First-principles data

We ran r²SCAN on NbTi3C2 (Imm2) and found that its formation energy is -0.73 eV/atom.
When pseudocubic cadmium indium selenide is calculated with GGA-PBE (remark: doubtful), the mean electronic relative permittivity is 7.680 and the long-wavelength refractive index (mean over directions) is 2.771.
When a free-standing 2D crystal of AlB3N4 is calculated with GGA-PBEsol, the electron affinity is 1.48 eV.
We ran WC on a bismuth-on-tin substitution in A15 triniobium tin (Pm-3n) (substitution level 1/8) (remark: doubtful) and found that its density of states within about 0.4 eV of the Fermi level is 1.001 states/eV per atom.
We ran PET-OMat-S (machine-learned potential) on a free-standing 2D crystal of SnTiSSe3 (Cm) (1-layer-thick film) (remark: doubtful: it includes the strain energy of another functional's geometry) and found that its formation energy is -0.70 eV/atom.
When a (11-20)-oriented surface of L11 PdPt (8.2 Å thick) is calculated with GGA-PBEsol, the density of states within about 0.2 eV of the Fermi level is 1.938 states/eV per atom.
When a (11-20)-oriented surface of ordered Si1.5Sn0.5C (P3m1) (7.0 Å thick) is calculated with GGA-PBE, the mean distance to the nearest neighbour is 1.957 Å, the distance between the film's outermost nuclei is 6.672 Å and the shortest distance between two atoms is 1.340 Å.
We ran GGA-PBE on neutral boron in an interstitial position in cubic Laves phase Pt2Ca (24-site supercell) and found that its largest shift of a host atom is 0.493 Å.
When lanthanum tantalate (P2/c) is calculated with GGA-PBEsol, the volume is 13.5 Å³/atom. When LaTaO4 (Cmc21) is measured, the volume is 13.72 Å³/atom (diffraction).
When MgCaF4 (P4/mmm) is calculated with PBE+D3 (remark: doubtful), the highest zone-centre vibration of the computed cell is 618.2 cm⁻¹.
When a (11-20)-oriented surface of lithium gallium telluride (R3m) (6.6 Å thick) is calculated with GGA-PBE, the surface energy is 0.19 J/m2.
We ran LDA on orthorhombic lead(II) chloride (remark: doubtful: it includes the strain energy of another functional's geometry) and found that its formation energy is -1.32 eV/atom. In experiments on it, the formation enthalpy is -359 kJ/mol (orthorhombic).
We ran HSE06@PBE on a (010)-oriented surface of TlAgSe (Pnma) (7.0 Å thick) and found that its ionization energy is 5.29 eV.
When a (110) slab of indium(III) arsenide (t ≈ 9 Å, outermost As atoms replaced with N) is calculated with HSE03 (remark: doubtful: the k-mesh, or the interpolation on it, may be too coarse), the ionization energy is 5.11 eV.
When Re2AuAgO8 (I-4) is calculated with LDA (remark: doubtful: it includes the strain energy of another functional's geometry), the energy of mixing from AgReO4 and AuReO4 in the I41/a structure is -0.175 meV/atom.
When a neutral scandium monovacancy in InSc2N3 (P-3m1) (biaxial ε_∥ = +3% in (0001) ({111} in cubic indices), 24 atoms/cell, μ_i from the pure elements) is calculated with MACE-MPA-0 (machine-learned potential), the formation energy is 7.09 eV.
When the (11-20) surface of WRu (R-3m) (6.9 Å film) is calculated with PET-OMat-S (machine-learned potential), the surface energy is 2.68 J/m2.
We ran GGA-PBEsol on the (11-20) surface of Au2InSnBi2 (R3m) (9.4 Å film) and found that its work function is 4.29 eV.
We ran r²SCAN on an indium-on-lead substitution in tetragonal PTO (x_In = 16.7%) and found that its lattice constant a is 3.846 Å, its lattice constant c is 4.439 Å, its mean distance from the doped site to its 8 nearest neighbours is 2.582 Å and its change in volume per atom is 0.623 %.
We ran LDA on a (0001)-oriented surface of A-lanthana (6.0 Å thick) and found that its electron affinity is 2.06 eV. Experimentally, La2O3 (P-3m1) has an electron affinity of 1.9 eV.
When a tin-on-indium substitution in a sheet of indium monotelluride (substitution level 1/18) is calculated with PET-OMat-S (machine-learned potential), the substitution energy is 0.54 eV.
We ran GGA-PBEsol on Ru2BiMnO6 (R3) and found that its density is 8.280 g/cm³, its mean distance to the nearest neighbour is 2.004 Å, its lattice constant a is 5.258 Å, its lattice constant c is 14.12 Å and its mean distance from Ru to its 3 nearest neighbours is 2.029 Å.
We ran PBE+D3(BJ) on a free-standing 2D crystal of CuTeBr (Fddd) (1-layer-thick film) and found that its theoretical smallest direct gap is 0.856 eV. In the lab, bulk CuTeBr (I41/amd) shows an optical gap of 1.4 eV (single crystal, 298 K, spectral reflectance).
When a (111) slab of InAg3 (roughly 10 angstroms thick) is calculated with PBE+D3(BJ), the density of states within about 0.2 eV of the Fermi level is 0.418 states/eV per atom.
When a (110)-oriented surface of body-centered cubic lithium metal (14.6 Å thick) is calculated with BLYP, the work function is 2.75 eV. Experimentally, Li (Im-3m) has a work function of 2.9 eV.
When the (100) surface of ε-Ag3Sn (Pmmn) (4.8 Å film) is calculated with AM05, the density of states within about 0.2 eV of the Fermi level is 0.471 states/eV per atom.
When WGeSi (I4mm) is calculated with GGA-PBEsol, the lattice constant a is 3.256 Å and the lattice constant c is 8.016 Å.
When CoFe7 (Im-3m) is calculated with r²SCAN, the density of states within about 0.4 eV of the Fermi level is 0.578 states/eV per atom, the spin polarisation near the Fermi level is -51.37 % and the largest spin moment on one atom is 2.800 μB.
We ran GGA-PBE on the (100) surface of Na2La2Sb2O (Imm2) (4.7 Å film) and found that its electron affinity is 2.18 eV.
When a (11-20)-oriented surface of γ-molybdenum monocarbide (P-6m2) (4.3 Å thick) is calculated with GGA-PBEsol, the mean distance to the nearest neighbour is 2.063 Å, the distance between the film's outermost nuclei is 2.678 Å and the shortest distance between two atoms is 2.024 Å.
We ran r2SCAN+D4 on BiSbTe3 (R3m) and found that its volume is 34.1 Å³/atom.
We ran GGA-PBEsol on a neutral silicon monovacancy (10-fold site) in pentatantalum trisilicide (Fmmm) (32-site supercell) and found that its density of states within about 0.4 eV of the Fermi level is 0.367 states/eV per atom.